Simulation summary

## C14 ScOs2
r²SCAN0 results
spin moment of Os: 0.71 μB

## perovskite NaOsO3
RPBE results
spin moment of Os: 0.83 μB
expt.: ordered moment 1 μB (for Os, by neutrons and x-rays)

## C14 YOs2
r²SCAN+D3 results
spin moment of Os: 0.00 μB

## OsO2 (P42/mnm)
revPBE+D3 results
spin moment of Os: 0.00 μB